According to PBEsol, In2GaAlAs4 [P3m1] (on the lattice of In2GaAlP4) (remark: without LO-TO splitting) has a highest optical phonon frequency at Γ of 398 cm-1.

According to PBEsol, SrLaAu₂P₂ [P3̄m1] (uniaxial strain ∥ [112̄0]: -1.2%) (remark: without LO-TO splitting) has a highest optical phonon frequency at Γ of 268 cm-1.

At the HISS level, TiOs₂Ge [Fm3̄m] (remark: without LO-TO splitting) shows a highest optical phonon frequency at Γ of 292 cm-1.

According to r²SCAN, Sr₄PbO₅ [I4] (remark: without LO-TO splitting) has a highest optical phonon frequency at Γ of 362 cm-1.

According to HSE06, SrAgLiGe₂ [I4̄m2] (lattice fixed to that of SrAgCuGe₂) (remark: without LO-TO splitting) has a highest optical phonon frequency at Γ of 370 cm-1.

At the r²SCAN level, LaMnSbO₆ [P312] (remark: without LO-TO splitting) shows a highest optical phonon frequency at Γ of 692 cm-1.

At the r²SCAN level, Au₂Al₂S₃Se [C2] (remark: without LO-TO splitting) shows a highest optical phonon frequency at Γ of 418 cm-1.

Experimentally, unstrained Si (4-layer polytype, P63/mmc) has a highest zone-centre phonon of 516 cm⁻¹ (powder, Raman at room temperature). According to r²SCAN, 2H-elemental silicon (biaxial ε_∥ = -1.5%, (101̄0) plane) (remark: without LO-TO splitting) has a highest optical phonon frequency at Γ of 529 cm-1.

At the PBEsol level, CsNaAu₂F₈ [Imm2] (remark: without LO-TO splitting) shows a highest optical phonon frequency at Γ of 605 cm-1.

According to MACE-MPA-0 (machine-learned potential), AuFeI4 [I-4] (remark: not the ground state; without LO-TO splitting) has a highest optical phonon frequency at Γ of 195 cm-1.

According to PBEsol, Ba₂NCl [R3̄m] (remark: without LO-TO splitting) has a highest optical phonon frequency at Γ of 359 cm-1.

At the PBEsol level, Sr₂TlTaO₆ [Fm3̄m] (remark: without LO-TO splitting) shows a highest optical phonon frequency at Γ of 848 cm-1.

At the MEAM (force field) level, B19′ NiTi (remark: doubtful: it relaxed to a cell whose proportions differ from the given one's by over 8%; without LO-TO splitting) shows a highest optical phonon frequency at Γ of 309 cm-1.

According to PBEsol, Si₂Ge₃ [C2/m] (remark: without LO-TO splitting) has a highest optical phonon frequency at Γ of 476 cm-1.

At the EAM (force field) level, Ti₂PtAl₃ [R3̄m] (remark: doubtful: it relaxed to a cell whose proportions differ from the given one's by over 8%; without LO-TO splitting) shows a highest optical phonon frequency at Γ of 431 cm-1.

According to PBEsol, Ag3AuTe2 [R32] (remark: without LO-TO splitting) has a highest optical phonon frequency at Γ of 199 cm-1.

According to SevenNet-0 (machine-learned potential), Pb₆MgSe₇ [I4/mmm] (remark: without LO-TO splitting) has a highest optical phonon frequency at Γ of 251 cm-1.

At the Stillinger-Weber (force field) level, CdZn₄SSe₄ [I4̄m2] (remark: without LO-TO splitting) shows a highest optical phonon frequency at Γ of 426 cm-1.

At the r²SCAN level, InGaAl₂P₄ [P4̄2m] (uniaxial strain ∥ [001]: +0.8%) (remark: without LO-TO splitting) shows a highest optical phonon frequency at Γ of 424 cm-1.

According to PET-OMAD-S (machine-learned potential), ZrVInC [P3̄m1] (remark: without LO-TO splitting) has a highest optical phonon frequency at Γ of 654 cm-1.

According to r²SCAN, GaAl₃P₂Sb₂ [P4̄m2] (uniaxial strain ∥ [001]: -1%) (remark: without LO-TO splitting) has a highest optical phonon frequency at Γ of 404 cm-1.

According to PBEsol, Pd₆CuAu₂Zn₃ [Cmmm] (at a pressure of 20 GPa) (remark: without LO-TO splitting) has a highest optical phonon frequency at Γ of 273 cm-1.

At the HSE06 level, NaLi3Be2S4 [Cm] (remark: without LO-TO splitting) shows a highest optical phonon frequency at Γ of 607 cm-1.

At the PBEsol level, Na2InGaTe4 [I-4] (remark: without LO-TO splitting) shows a highest optical phonon frequency at Γ of 208 cm-1.

According to PET-OMAD-S (machine-learned potential), MgCdZnTe3 [R3m] (remark: without LO-TO splitting) has a highest optical phonon frequency at Γ of 261 cm-1.

According to HSE06, SrPdCuGe₂ [I4̄m2] (remark: without LO-TO splitting) has a highest optical phonon frequency at Γ of 198 cm-1.

At the r²SCAN level, CdZn2S2Se [Imm2] (remark: without LO-TO splitting) shows a highest optical phonon frequency at Γ of 311 cm-1.

At the vdW-DF-cx level, HfPd₂O₆ [P3̄1m] (remark: without LO-TO splitting) shows a highest optical phonon frequency at Γ of 727 cm-1.

According to PBEsol, zinc metasilicate [P1̄] (remark: without LO-TO splitting) has a highest optical phonon frequency at Γ of 939 cm-1.

According to PBEsol, In2GaAlP4 [Cm] (remark: without LO-TO splitting) has a highest optical phonon frequency at Γ of 420 cm-1.

According to PET-OMat-S (machine-learned potential), Mo₂Ru₃Ag₂Rh [Amm2] (remark: without LO-TO splitting) has a highest optical phonon frequency at Γ of 225 cm-1.

According to r²SCAN, GaGeAs [R3̄m] (lattice fixed to that of GaGeSb) (remark: without LO-TO splitting) has a highest optical phonon frequency at Γ of 243 cm-1.